Computed values

C₄H₁₀NO₅Re in Pca2₁, No. 29, at 2 GPa by r2SCAN+D3(BJ) => mean atomic volume 8 Å^3/atom [lab value: C4H10NO5Re (Pca21) at ambient pressure: volume 9.40 Å³/atom (100 K, diffraction)]